Calculated properties

β-zirconium nitride chloride (-4.5% biaxial strain in (0001), no Poisson relaxation) was studied in HSE06, where its theoretical Eg (direct) equals 3.683 eV. As measured, unstrained ZrNCl (R-3m) has a smallest direct gap of 3.4 eV (at an unstated temperature, by optical absorption).